Relaxed structures from a DFT study of Ru on Zr's site in ZrSiO4 (I41/amd)

They can include metastable forms and reference structures, such as a clean host or a free molecule. Learned potentials proposed many of the starting structures, and made any amorphous part.

A periodic cell (O64RuSi16Zr15, charge -2), relaxed in HSE06:
96
Lattice="6.6226 -6.6226 5.988 6.6226 6.6226 5.988 -6.6226 -6.6226 5.988" pbc="T T T"
O -1.223 -1.659 2.676
O 1.223 -1.659 2.677
Si 0 -1.66 3.738
Zr 3.321 1.656 3.745
O 3.322 -2.873 4.158
O 3.322 -0.446 4.158
O 0 -2.877 4.812
O 0 -0.442 4.812
Zr -0.001 -4.967 5.245
Si 3.342 -1.659 5.253
O -4.519 -4.972 5.655
O -2.093 -4.968 5.671
O 2.094 -4.968 5.67
O 4.519 -4.971 5.655
O 2.094 1.648 5.67
O 4.52 1.653 5.655
O 2.076 -1.659 6.289
O 4.506 -1.659 6.35
Si -3.316 -4.97 6.739
Si 3.316 -4.969 6.738
Zr -0.001 -1.659 6.733
Si 3.316 1.65 6.738
Zr 6.623 4.963 6.726
O 0.001 -3.751 7.143
O 0.001 -6.173 7.173
O 6.623 -6.205 7.189
O 6.623 -3.771 7.16
Ru 6.624 -1.659 7.236
O 6.623 0.453 7.16
O 6.622 2.887 7.19
O -3.317 -6.189 7.81
O 3.317 -6.188 7.81
O -3.314 -3.762 7.819
O 3.314 -3.763 7.819
O 3.313 0.444 7.819
O 3.317 2.87 7.809
Zr -3.303 -8.282 8.236
Zr 3.303 -8.282 8.239
Si 0 -4.952 8.242
Si 6.623 -4.965 8.236
Zr 3.326 -1.659 8.201
Si 6.623 1.647 8.236
O -1.218 -8.282 8.617
O 1.218 -8.283 8.617
O -1.213 -1.66 8.646
O 1.213 -1.66 8.645
O 5.309 -1.66 8.841
O 7.937 -1.661 8.841
O 5.408 -4.967 9.327
O 7.837 -4.967 9.328
O -1.236 -4.914 9.284
O 1.236 -4.913 9.283
O 5.407 1.648 9.327
O 7.838 1.648 9.327
Si 0 -8.282 9.731
Zr 3.302 -4.966 9.736
Si 0 -1.66 9.738
Zr 3.302 1.647 9.734
Zr 9.944 1.648 9.732
Si 6.623 -1.66 9.794
O 3.302 -9.496 10.146
O 3.301 -7.067 10.146
O 3.276 -2.886 10.167
O 9.97 -2.886 10.167
O 3.276 -0.433 10.166
O 9.969 -0.433 10.167
O 0 -9.62 10.591
O 0 -6.944 10.589
O 0 -2.878 10.814
O 0 -0.442 10.814
O 6.623 -2.883 10.858
O 6.623 -0.435 10.858
Zr 0.001 -11.508 11.241
Si 3.281 -8.282 11.24
Zr 0.001 -5.056 11.241
Zr 6.622 -4.975 11.236
Si 3.299 -1.659 11.224
Si 9.947 -1.659 11.224
O 2.103 -4.97 11.644
O 4.53 -4.974 11.659
O 2.117 -8.282 12.337
O 4.546 -8.282 12.276
O 2.098 -1.659 12.317
O 4.524 -1.659 12.291
O 8.722 -1.659 12.291
O 11.147 -1.659 12.318
Si 3.307 -4.972 12.726
Zr 6.622 -1.66 12.755
O 6.623 -6.192 13.132
O 6.623 -3.768 13.161
O 3.309 -6.179 13.807
O 3.305 -3.752 13.797
Zr 3.297 -8.282 14.187
Si 6.623 -4.99 14.23
O 5.387 -5.027 15.272
O 7.858 -5.027 15.272

A periodic cell (O64RuSi16Zr15, charge -3, net moment 1 μB), relaxed in HSE06 with forces of up to 0.17 eV/Å left:
96
Lattice="6.6226 -6.6226 5.988 6.6226 6.6226 5.988 -6.6226 -6.6226 5.988" pbc="T T T"
O 1.171 -1.66 2.642
O -1.262 -1.66 2.653
Si -0.04 -1.66 3.721
Zr 3.343 1.669 3.751
O 3.258 -2.872 4.137
O 3.259 -0.448 4.137
O 3.652 3.644 4.232
O -0.036 -2.89 4.778
O -0.036 -0.428 4.778
Zr -0.007 -5 5.226
Si 3.243 -1.66 5.234
O -4.528 -4.973 5.647
O 2.108 -5.005 5.658
O -2.103 -4.947 5.664
O 4.548 -4.862 5.688
O 4.548 1.548 5.687
O 2.107 1.682 5.658
O 1.973 -1.659 6.252
O 4.374 -1.66 6.346
Si -3.326 -4.96 6.731
Si 3.321 -4.957 6.736
Zr -0.037 -1.659 6.719
Si 3.32 1.639 6.735
Zr 6.52 4.962 6.695
O -0.002 -3.766 7.127
O -0.001 -6.184 7.151
O 6.603 -6.164 7.164
O 6.728 -3.713 7.198
O 6.728 0.392 7.199
O 6.605 2.844 7.165
Ru 6.904 -1.661 7.375
O -3.324 -6.179 7.797
O 3.328 -6.175 7.807
O 3.266 -3.763 7.825
O -3.341 -3.746 7.81
O 3.268 0.444 7.824
O 3.325 2.856 7.806
Zr -3.351 -8.284 8.222
Zr 3.265 -8.283 8.174
Si 0.005 -4.965 8.222
Si 6.641 -4.946 8.236
Zr 3.361 -1.659 8.178
Si 6.641 1.626 8.237
O -1.255 -8.283 8.62
O 1.181 -8.282 8.596
O -1.217 -1.662 8.593
O 1.201 -1.66 8.647
O 5.353 -1.659 8.757
O -1.224 -4.965 9.269
O 5.405 -4.954 9.298
O 7.845 -4.958 9.333
O 1.228 -4.927 9.28
O 5.404 1.637 9.298
O 7.846 1.636 9.334
Si -0.024 -8.282 9.717
Zr 3.302 -4.964 9.724
Si -0.026 -1.66 9.717
Si 6.788 -1.657 9.686
Zr 3.303 1.645 9.722
Zr 9.967 1.634 9.737
O 8.461 -1.64 9.797
O 3.25 -9.502 10.149
O 3.249 -7.062 10.148
O 3.286 -2.891 10.166
O 3.286 -0.429 10.167
O 10.293 -0.336 10.225
O 0.009 -9.6 10.613
O 0.006 -6.963 10.611
O -0.031 -2.88 10.799
O 6.538 -2.885 10.812
O -0.03 -0.44 10.799
O 6.527 -0.434 10.816
Si 9.806 -1.655 11.095
Zr 0.001 -11.496 11.221
Si 3.263 -8.282 11.228
Zr 0.001 -5.069 11.224
Zr 6.616 -4.942 11.217
Si 3.269 -1.66 11.218
O 2.094 -4.971 11.635
O 4.52 -4.994 11.652
O 4.536 -8.282 12.229
O 2.049 -1.659 12.292
O 4.472 -1.661 12.311
O 8.688 -1.656 12.316
O 11.057 -1.661 12.304
O 2.122 -8.282 12.387
Si 3.297 -4.983 12.719
Zr 6.577 -1.66 12.696
O 6.619 -6.177 13.117
O 6.624 -3.758 13.137
O 3.282 -6.198 13.798
O 3.297 -3.764 13.785
Zr 3.264 -8.283 14.239
Si 6.628 -4.976 14.209
O 5.4 -4.973 15.257
O 7.852 -5.015 15.267

A periodic cell (O64RuSi16Zr15, charge -4), relaxed in HSE06 with forces of up to 0.25 eV/Å left:
96
Lattice="6.6226 -6.6226 5.988 6.6226 6.6226 5.988 -6.6226 -6.6226 5.988" pbc="T T T"
O -1.252 -1.66 2.655
O 1.183 -1.66 2.655
Si -0.033 -1.66 3.729
Zr 3.347 1.683 3.752
O 3.266 -2.871 4.14
O 3.266 -0.448 4.14
O 3.624 3.618 4.264
O -0.035 -2.894 4.779
O -0.034 -0.425 4.778
Zr -0.005 -5.001 5.228
Si 3.246 -1.659 5.24
O -4.521 -4.983 5.632
O 2.105 -4.992 5.665
O -2.102 -4.942 5.666
O 4.552 -4.846 5.694
O 4.55 1.54 5.69
O 2.104 1.668 5.664
O 1.976 -1.66 6.255
O 4.392 -1.659 6.342
Si -3.329 -4.964 6.728
Si 3.323 -4.951 6.734
Si 3.322 1.633 6.733
Zr 6.525 4.962 6.689
Zr -0.06 -1.66 6.754
O 0.005 -3.774 7.126
O 0.002 -6.187 7.157
O 6.604 -6.192 7.177
O 6.742 -3.759 7.168
O 6.74 0.437 7.169
O 6.608 2.871 7.178
Ru 6.945 -1.663 7.404
O -3.321 -6.185 7.79
O 3.335 -6.171 7.799
O -3.374 -3.753 7.803
O 3.269 -3.762 7.83
O 3.273 0.443 7.827
O 3.329 2.851 7.798
Zr -3.345 -8.285 8.228
Zr 3.276 -8.284 8.167
Si 0.007 -4.966 8.225
Si 6.646 -4.956 8.231
Zr 3.386 -1.659 8.186
Si 6.647 1.635 8.232
O -1.249 -8.283 8.619
O 1.188 -8.282 8.607
O -1.205 -1.662 8.587
O 1.221 -1.66 8.66
O 5.332 -1.662 8.781
O -1.225 -4.965 9.266
O 5.408 -4.952 9.295
O 7.845 -4.965 9.337
O 1.232 -4.932 9.278
O 5.407 1.635 9.293
O 7.845 1.641 9.339
Si -0.021 -8.282 9.719
Zr 3.306 -4.961 9.72
Si -0.032 -1.66 9.706
Si 6.796 -1.655 9.674
Zr 3.307 1.64 9.717
Zr 9.973 1.62 9.741
O 8.458 -1.62 9.898
O 3.274 -9.507 10.116
O 3.272 -7.059 10.117
O 3.288 -2.895 10.177
O 3.289 -0.426 10.177
O 10.283 -0.301 10.271
O 0 -9.603 10.609
O -0.002 -6.961 10.607
O -0.027 -2.88 10.799
O 6.537 -2.886 10.82
O -0.024 -0.44 10.8
O 6.513 -0.432 10.826
Si 9.809 -1.651 11.095
Zr 0.003 -11.496 11.234
Si 3.287 -8.283 11.193
Zr 0.004 -5.069 11.237
Zr 6.619 -4.941 11.218
Si 3.274 -1.661 11.222
O 2.103 -4.963 11.622
O 4.522 -5.001 11.655
O 4.539 -8.282 12.203
O 2.094 -8.286 12.274
O 2.055 -1.66 12.297
O 4.476 -1.663 12.314
O 8.703 -1.655 12.342
O 11.067 -1.666 12.305
Si 3.294 -4.983 12.718
Zr 6.586 -1.659 12.693
O 6.627 -6.169 13.115
O 6.625 -3.754 13.142
O 3.249 -6.195 13.793
O 3.301 -3.761 13.779
Zr 2.978 -8.285 14.168
Si 6.63 -4.974 14.211
O 5.399 -4.972 15.253
O 7.856 -5.009 15.264

A periodic cell (O64RuSi16Zr15, charge -2, net moment 2 μB), relaxed in HSE06:
96
Lattice="6.6226 -6.6226 5.988 6.6226 6.6226 5.988 -6.6226 -6.6226 5.988" pbc="T T T"
O -1.223 -1.659 2.681
O 1.224 -1.659 2.681
Si 0 -1.659 3.743
Zr 3.319 1.657 3.747
O 3.328 -2.872 4.172
O 3.328 -0.447 4.171
O 0 -2.882 4.808
O 0 -0.436 4.808
Zr -0.001 -4.974 5.244
Si 3.329 -1.659 5.268
O -4.516 -4.975 5.657
O -2.092 -4.966 5.67
O 2.092 -4.966 5.669
O 4.516 -4.975 5.656
O 2.092 1.647 5.669
O 4.516 1.656 5.656
O 2.065 -1.659 6.293
O 4.479 -1.659 6.39
Si -3.313 -4.968 6.741
Si 3.313 -4.968 6.741
Zr 0 -1.659 6.742
Si 3.313 1.649 6.741
Zr 6.623 4.963 6.737
Ru 6.623 -1.659 6.962
O 0 -3.751 7.143
O 6.623 -3.781 7.094
O 6.623 0.462 7.095
O 0 -6.173 7.177
O 6.623 -6.204 7.19
O 6.623 2.885 7.191
O -3.316 -6.188 7.814
O 3.316 -6.188 7.814
O -3.308 -3.763 7.824
O 3.308 -3.763 7.824
O 3.308 0.444 7.824
O 3.316 2.869 7.814
Zr -3.302 -8.282 8.24
Zr 3.302 -8.282 8.242
Si 0 -4.95 8.24
Si 6.623 -4.943 8.215
Zr 3.339 -1.659 8.235
Si 6.623 1.625 8.216
O -1.221 -8.282 8.608
O 1.222 -8.282 8.608
O -1.214 -1.66 8.655
O 1.214 -1.66 8.655
O 5.314 -1.66 8.874
O 7.932 -1.66 8.875
O -1.233 -4.912 9.287
O 1.234 -4.912 9.287
O 5.41 -4.942 9.311
O 7.835 -4.942 9.312
O 5.409 1.624 9.311
O 7.836 1.624 9.312
Si 0 -8.282 9.709
Zr 3.304 -4.965 9.737
Si 0 -1.659 9.741
Zr 3.304 1.646 9.736
Zr 9.942 1.647 9.734
Si 6.623 -1.659 9.799
O 3.295 -9.495 10.16
O 3.296 -7.069 10.159
O 3.266 -2.888 10.178
O 9.98 -2.888 10.178
O 3.266 -0.431 10.178
O 9.98 -0.431 10.178
O 0 -9.609 10.587
O 0 -6.955 10.586
O 0 -2.876 10.82
O 0 -0.444 10.82
O 6.623 -2.882 10.877
O 6.623 -0.437 10.877
Zr 0 -11.532 11.227
Zr 0.001 -5.032 11.228
Zr 6.622 -4.968 11.233
Si 3.295 -1.659 11.232
Si 9.95 -1.659 11.232
Si 3.294 -8.282 11.255
O 2.106 -4.967 11.645
O 4.531 -4.975 11.658
O 4.558 -8.282 12.281
O 2.094 -1.659 12.325
O 4.518 -1.659 12.297
O 8.728 -1.659 12.298
O 11.151 -1.659 12.325
O 2.144 -8.282 12.378
Si 3.31 -4.973 12.729
Zr 6.622 -1.66 12.747
O 6.623 -6.191 13.132
O 6.623 -3.768 13.165
O 3.315 -6.179 13.812
O 3.307 -3.753 13.802
Zr 3.284 -8.282 14.222
Si 6.623 -4.991 14.228
O 5.389 -5.029 15.275
O 7.856 -5.029 15.275

A periodic cell (O64RuSi16Zr15, net moment 2 μB), relaxed in HSE06 with forces of up to 0.13 eV/Å left:
96
Lattice="6.6226 -6.6226 5.988 6.6226 6.6226 5.988 -6.6226 -6.6226 5.988" pbc="T T T"
O -1.226 -1.66 2.663
O 1.216 -1.659 2.664
Si -0.006 -1.661 3.728
Zr 3.315 1.648 3.746
O 3.362 -2.874 4.179
O 3.364 -0.447 4.178
O -0.005 -2.87 4.814
O -0.005 -0.453 4.816
Zr -0.007 -4.959 5.247
Si 3.416 -1.66 5.263
O -4.534 -4.977 5.656
O -2.103 -4.965 5.665
O 2.092 -4.964 5.665
O 4.522 -4.977 5.655
O 2.091 1.643 5.665
O 4.522 1.657 5.655
O 2.164 -1.66 6.319
O 4.638 -1.66 6.36
Si -3.325 -4.969 6.738
Si 3.313 -4.969 6.738
Zr -0.007 -1.66 6.708
Si 3.313 1.648 6.737
Zr 6.617 4.961 6.727
O -0.006 -3.736 7.134
Ru 6.612 -1.667 7.119
O -0.006 -6.167 7.165
O 6.617 -6.136 7.158
O 6.615 -3.674 7.169
O 6.615 0.346 7.163
O 6.617 2.812 7.16
O -3.32 -6.183 7.82
O 3.308 -6.182 7.82
O -3.341 -3.748 7.809
O 3.33 -3.747 7.81
O 3.327 0.427 7.809
O 3.311 2.862 7.819
Zr -3.3 -8.284 8.238
Zr 3.288 -8.284 8.241
Si -0.006 -4.942 8.229
Si 6.616 -4.929 8.238
Zr 3.263 -1.659 8.233
Si 6.616 1.6 8.235
O -1.219 -8.289 8.624
O 1.208 -8.289 8.623
O -1.214 -1.661 8.639
O 1.201 -1.661 8.639
O 5.422 -1.658 8.701
O 7.809 -1.659 8.698
O -1.235 -4.901 9.283
O 1.224 -4.9 9.282
O 5.402 -4.945 9.318
O 7.831 -4.944 9.318
O 5.402 1.617 9.317
O 7.832 1.617 9.316
Si -0.005 -8.281 9.734
Zr 3.296 -4.975 9.736
Si -0.007 -1.659 9.738
Zr 3.298 1.655 9.734
Zr 9.936 1.654 9.732
Si 6.617 -1.66 9.827
O 3.312 -2.869 10.144
O 9.92 -2.869 10.144
O 3.31 -0.45 10.145
O 9.922 -0.45 10.144
O 3.251 -9.497 10.167
O 3.249 -7.069 10.166
O -0.006 -6.961 10.629
O -0.005 -9.582 10.661
O -0.006 -2.872 10.814
O 6.617 -2.886 10.847
O -0.006 -0.444 10.812
O 6.618 -0.437 10.851
Zr -0.006 -11.537 11.198
Si 3.197 -8.283 11.25
Zr -0.005 -5.026 11.198
Zr 6.617 -4.986 11.239
Si 3.302 -1.66 11.231
Si 9.931 -1.66 11.23
O 2.089 -4.966 11.643
O 4.52 -4.979 11.654
O 1.978 -8.283 12.349
O 4.45 -8.283 12.305
O 2.089 -1.66 12.306
O 4.522 -1.659 12.3
O 8.712 -1.66 12.301
O 11.144 -1.66 12.306
Si 3.298 -4.974 12.726
Zr 6.617 -1.662 12.78
O 6.617 -6.209 13.128
O 6.617 -3.777 13.149
O 3.286 -6.195 13.797
O 3.3 -3.76 13.808
Zr 3.345 -8.282 14.217
Si 6.617 -4.998 14.217
O 5.389 -5.028 15.274
O 7.845 -5.029 15.273

A periodic cell (O64RuSi16Zr15, charge -1, net moment 1 μB), relaxed in HSE06:
96
Lattice="6.6226 -6.6226 5.988 6.6226 6.6226 5.988 -6.6226 -6.6226 5.988" pbc="T T T"
O -1.229 -1.661 2.67
O 1.217 -1.66 2.671
Si -0.006 -1.661 3.733
Zr 3.313 1.651 3.744
O 3.338 -2.873 4.172
O 3.34 -0.447 4.17
O -0.006 -2.873 4.814
O -0.006 -0.45 4.817
Zr -0.006 -4.961 5.244
Si 3.377 -1.659 5.261
O -4.525 -4.985 5.652
O -2.099 -4.967 5.667
O 2.087 -4.966 5.667
O 4.513 -4.986 5.652
O 2.087 1.646 5.668
O 4.513 1.665 5.651
O 2.119 -1.66 6.309
O 4.565 -1.658 6.36
Si -3.321 -4.972 6.737
Si 3.31 -4.972 6.737
Zr -0.006 -1.661 6.722
Si 3.31 1.652 6.737
Zr 6.617 4.961 6.722
O -0.006 -3.744 7.139
O 6.616 -3.75 7.149
Ru 6.617 -1.669 7.118
O 6.616 0.421 7.143
O -0.006 -6.172 7.17
O 6.617 -6.187 7.174
O 6.617 2.862 7.176
O -3.319 -6.188 7.815
O 3.307 -6.187 7.815
O -3.33 -3.757 7.812
O 3.319 -3.757 7.812
O 3.315 0.437 7.813
O 3.31 2.867 7.815
Zr -3.306 -8.283 8.239
Zr 3.294 -8.283 8.241
Si 6.617 -4.955 8.231
Si -0.006 -4.948 8.236
Zr 3.298 -1.659 8.214
Si 6.617 1.625 8.227
O -1.222 -8.289 8.622
O 1.21 -8.289 8.622
O -1.218 -1.661 8.643
O 1.206 -1.661 8.643
O 5.396 -1.659 8.732
O 7.838 -1.66 8.732
O 5.403 -4.963 9.321
O 7.83 -4.962 9.321
O -1.239 -4.909 9.284
O 1.227 -4.909 9.283
O 5.403 1.635 9.319
O 7.83 1.635 9.319
Si -0.006 -8.281 9.732
Zr 3.297 -4.971 9.734
Si -0.006 -1.659 9.735
Zr 3.299 1.651 9.733
Zr 9.935 1.651 9.731
Si 6.617 -1.661 9.811
O 3.31 -2.874 10.147
O 9.924 -2.874 10.147
O 3.307 -0.445 10.148
O 9.926 -0.446 10.148
O 3.273 -9.496 10.16
O 3.272 -7.069 10.158
O -0.006 -9.586 10.648
O -0.006 -6.956 10.615
O -0.006 -2.875 10.811
O -0.006 -0.441 10.809
O 6.617 -2.885 10.851
O 6.617 -0.439 10.853
Zr -0.006 -11.526 11.225
Si 3.234 -8.282 11.248
Zr -0.005 -5.037 11.224
Zr 6.616 -4.984 11.235
Si 3.303 -1.66 11.225
Si 9.931 -1.66 11.225
O 2.098 -4.958 11.64
O 4.524 -4.976 11.656
O 2.047 -8.28 12.347
O 4.492 -8.283 12.297
O 2.093 -1.66 12.305
O 4.522 -1.659 12.297
O 8.713 -1.66 12.298
O 11.141 -1.66 12.305
Si 3.301 -4.971 12.725
Zr 6.617 -1.662 12.769
O 6.617 -6.201 13.133
O 6.617 -3.773 13.154
O 3.296 -6.186 13.801
O 3.301 -3.755 13.803
Zr 3.313 -8.282 14.2
Si 6.617 -4.992 14.224
O 5.386 -5.02 15.275
O 7.848 -5.02 15.275

A periodic cell (O64RuSi16Zr15, charge -1, net moment 3 μB), relaxed in HSE06:
96
Lattice="6.6226 -6.6226 5.988 6.6226 6.6226 5.988 -6.6226 -6.6226 5.988" pbc="T T T"
O -1.225 -1.66 2.674
O 1.213 -1.66 2.674
Si -0.006 -1.66 3.745
Zr 3.31 1.655 3.746
O 3.332 -2.874 4.173
O 3.332 -0.447 4.172
O -0.006 -2.879 4.815
O -0.006 -0.441 4.816
Zr -0.006 -4.979 5.24
Si 3.347 -1.66 5.261
O -4.528 -4.974 5.659
O -2.1 -4.969 5.665
O 2.088 -4.969 5.664
O 4.516 -4.974 5.659
O 2.088 1.648 5.664
O 4.516 1.653 5.659
O 2.102 -1.66 6.309
O 4.534 -1.66 6.37
Si -3.318 -4.971 6.74
Si 3.306 -4.97 6.74
Zr -0.006 -1.66 6.739
Si 3.306 1.65 6.739
Zr 6.617 4.962 6.74
Ru 6.618 -1.659 6.752
O -0.006 -3.751 7.149
O 6.617 -3.738 7.112
O 6.617 0.419 7.112
O -0.006 -6.178 7.167
O 6.617 -6.171 7.17
O 6.617 2.851 7.17
O -3.321 -6.189 7.815
O 3.309 -6.189 7.815
O -3.314 -3.761 7.821
O 3.302 -3.761 7.821
O 3.302 0.441 7.821
O 3.309 2.868 7.815
Zr -3.31 -8.283 8.24
Zr 3.298 -8.283 8.241
Si -0.006 -4.958 8.236
Si 6.617 -4.928 8.219
Zr 3.332 -1.66 8.243
Si 6.617 1.608 8.22
O -1.223 -8.283 8.623
O 1.211 -8.283 8.623
O -1.22 -1.661 8.652
O 1.208 -1.661 8.652
O 5.346 -1.66 8.777
O 7.888 -1.66 8.777
O -1.229 -4.941 9.299
O 1.217 -4.941 9.299
O 5.403 -4.943 9.307
O 7.83 -4.943 9.308
O 5.403 1.623 9.307
O 7.831 1.623 9.308
Si -0.006 -8.283 9.711
Zr 3.301 -4.967 9.735
Si -0.006 -1.66 9.734
Zr 3.301 1.647 9.734
Zr 9.933 1.647 9.733
Si 6.617 -1.66 9.76
O 3.279 -9.497 10.16
O 3.279 -7.069 10.16
O 3.277 -2.883 10.168
O 9.957 -2.883 10.168
O 3.276 -0.437 10.168
O 9.957 -0.437 10.168
O -0.006 -9.555 10.691
O -0.006 -7.01 10.69
O -0.006 -2.874 10.817
O 6.617 -2.877 10.846
O -0.006 -0.446 10.816
O 6.617 -0.443 10.846
Zr -0.006 -11.566 11.224
Si 3.264 -8.283 11.248
Zr -0.005 -5 11.224
Zr 6.616 -4.964 11.229
Si 3.293 -1.66 11.233
Si 9.941 -1.66 11.232
O 2.095 -4.969 11.647
O 4.523 -4.975 11.653
O 4.509 -8.283 12.297
O 2.085 -1.66 12.318
O 4.513 -1.66 12.302
O 8.721 -1.66 12.302
O 11.148 -1.66 12.319
O 2.078 -8.283 12.357
Si 3.305 -4.973 12.728
Zr 6.617 -1.66 12.73
O 6.617 -6.192 13.137
O 6.617 -3.764 13.155
O 3.309 -6.182 13.809
O 3.302 -3.754 13.803
Zr 3.279 -8.283 14.23
Si 6.617 -4.984 14.224
O 5.394 -5.001 15.287
O 7.84 -5.001 15.287

A periodic cell (O64RuSi16Zr15, charge +2, net moment 2 μB), relaxed in DD-RSH-CAM with forces of up to 0.16 eV/Å left:
96
Lattice="6.6226 -6.6226 5.988 6.6226 6.6226 5.988 -6.6226 -6.6226 5.988" pbc="T T T"
O -1.206 -1.652 2.658
O 1.207 -1.652 2.658
Si 0 -1.65 3.735
Zr 3.304 1.652 3.742
O 3.39 -2.862 4.176
O 3.378 -0.443 4.178
O 0 -2.847 4.831
O 0 -0.45 4.82
Zr 0.001 -4.958 5.249
Si 3.427 -1.653 5.236
O -4.518 -4.978 5.655
O -2.101 -4.96 5.657
O 2.101 -4.961 5.658
O 4.519 -4.978 5.656
O 2.112 1.652 5.651
O 4.538 1.65 5.667
O 2.232 -1.658 6.332
O 4.702 -1.651 6.34
Si -3.312 -4.965 6.735
Si 3.312 -4.965 6.735
Zr 0.001 -1.654 6.702
Si 3.318 1.651 6.737
Zr 6.622 5.001 6.749
Ru 6.622 -1.551 6.864
O 0 -6.171 7.14
O 6.624 -6.068 7.147
O 6.623 -3.595 7.142
O 6.623 2.788 7.131
O 0 -3.743 7.168
O 6.624 0.347 7.168
O -3.312 -6.17 7.823
O 3.312 -6.17 7.822
O -3.315 -3.748 7.81
O 3.316 -3.748 7.809
O 3.334 0.43 7.803
O 3.31 2.859 7.82
Zr -3.301 -8.279 8.236
Zr 3.301 -8.278 8.233
Si 0.001 -4.972 8.225
Si 6.623 -4.856 8.223
Zr 3.243 -1.657 8.258
Si 6.623 1.633 8.257
O 5.486 -1.625 8.546
O 7.76 -1.628 8.546
O -1.197 -1.654 8.638
O 1.198 -1.655 8.638
O -1.199 -8.252 8.675
O 1.199 -8.25 8.676
O -1.195 -4.994 9.322
O 1.195 -4.994 9.323
O 5.416 -4.906 9.3
O 7.83 -4.905 9.3
O 5.411 1.634 9.308
O 7.835 1.635 9.307
Zr 3.32 -4.971 9.727
Si 0 -1.655 9.73
Si 6.623 -1.642 9.741
Zr 3.295 1.655 9.732
Zr 9.95 1.655 9.735
Si 0 -8.372 9.75
O 3.326 -2.855 10.143
O 9.92 -2.855 10.143
O 3.34 -0.463 10.139
O 9.906 -0.463 10.139
O 3.233 -9.484 10.164
O 3.246 -7.067 10.166
O 0.002 -9.631 10.707
O 0.001 -2.868 10.801
O 6.622 -2.853 10.774
O 0 -0.469 10.819
O 6.624 -0.437 10.779
O -0.001 -7.248 10.99
Zr 0 -11.605 11.198
Si 3.196 -8.275 11.225
Zr 6.623 -4.968 11.22
Zr -0.001 -4.911 11.194
Si 3.316 -1.657 11.238
Si 9.93 -1.657 11.238
O 4.511 -4.971 11.639
O 2.085 -4.972 11.653
O 1.921 -8.272 12.329
O 4.391 -8.281 12.321
O 2.099 -1.655 12.302
O 4.526 -1.657 12.314
O 8.719 -1.658 12.313
O 11.148 -1.655 12.302
Si 3.305 -4.971 12.724
Zr 6.624 -1.653 12.753
O 6.622 -6.199 13.115
O 6.623 -3.767 13.141
O 3.289 -6.192 13.791
O 3.313 -3.764 13.807
Zr 3.38 -8.279 14.247
Si 6.623 -4.995 14.203
O 5.407 -5.03 15.269
O 7.838 -5.032 15.269

A periodic cell (O64RuSi16Zr15, charge +1, net moment 3 μB), relaxed in DD-RSH-CAM with forces of up to 0.20 eV/Å left:
96
Lattice="6.6226 -6.6226 5.988 6.6226 6.6226 5.988 -6.6226 -6.6226 5.988" pbc="T T T"
O -1.212 -1.661 2.649
O 1.2 -1.661 2.649
Si -0.006 -1.661 3.724
Zr 3.314 1.647 3.746
O 3.365 -2.866 4.176
O 3.365 -0.454 4.176
O -0.006 -2.861 4.813
O -0.006 -0.461 4.813
Zr -0.005 -4.956 5.252
Si 3.418 -1.66 5.254
O -4.533 -4.964 5.658
O -2.113 -4.964 5.662
O 2.102 -4.964 5.662
O 4.522 -4.964 5.658
O 2.101 1.644 5.662
O 4.521 1.643 5.658
O 2.183 -1.66 6.32
O 4.645 -1.659 6.355
Si -3.326 -4.967 6.737
Si 3.314 -4.967 6.737
Zr -0.005 -1.659 6.696
Si 3.314 1.646 6.737
Zr 6.617 4.963 6.724
O 6.617 -6.072 7.135
O -0.006 -3.738 7.139
Ru 6.616 -1.662 7.094
O 6.617 2.75 7.135
O -0.006 -6.158 7.156
O 6.617 -3.604 7.225
O 6.616 0.283 7.225
O -3.322 -6.173 7.82
O 3.311 -6.174 7.819
O -3.332 -3.752 7.809
O 3.321 -3.752 7.809
O 3.321 0.431 7.809
O 3.311 2.853 7.82
Zr -3.303 -8.283 8.237
Zr 3.291 -8.282 8.237
Si -0.006 -4.945 8.223
Zr 3.232 -1.661 8.234
Si 6.617 -4.915 8.253
Si 6.617 1.594 8.253
O -1.208 -8.283 8.641
O 1.196 -8.283 8.641
O -1.203 -1.66 8.636
O 1.191 -1.661 8.636
O 5.457 -1.66 8.653
O 7.777 -1.66 8.653
O -1.22 -4.923 9.287
O 1.209 -4.923 9.288
O 5.408 -4.934 9.319
O 7.827 -4.934 9.318
O 5.407 1.613 9.319
O 7.826 1.613 9.318
Zr 3.299 -4.977 9.732
Si -0.006 -1.66 9.736
Zr 3.297 1.657 9.734
Zr 9.936 1.656 9.735
Si -0.006 -8.282 9.752
Si 6.617 -1.661 9.829
O 3.32 -2.859 10.142
O 9.914 -2.859 10.142
O 3.32 -0.461 10.141
O 9.914 -0.461 10.142
O 3.247 -9.489 10.164
O 3.246 -7.077 10.164
O -0.006 -9.559 10.714
O -0.006 -7.004 10.712
O -0.006 -2.863 10.811
O 6.617 -2.88 10.831
O -0.006 -0.456 10.81
O 6.617 -0.441 10.83
Zr -0.006 -11.555 11.176
Si 3.193 -8.283 11.242
Zr -0.007 -5.01 11.173
Zr 6.616 -4.988 11.239
Si 3.306 -1.66 11.233
Si 9.928 -1.66 11.233
O 2.089 -4.98 11.646
O 4.509 -4.979 11.65
O 1.967 -8.282 12.344
O 4.428 -8.283 12.309
O 2.093 -1.66 12.3
O 4.517 -1.66 12.307
O 8.717 -1.66 12.307
O 11.141 -1.66 12.3
Si 3.297 -4.976 12.725
Zr 6.617 -1.66 12.792
O 6.617 -6.204 13.127
O 6.617 -3.784 13.143
O 3.29 -6.191 13.798
O 3.299 -3.77 13.808
Zr 3.378 -8.283 14.224
Si 6.617 -4.997 14.21
O 5.403 -5.018 15.276
O 7.83 -5.018 15.276
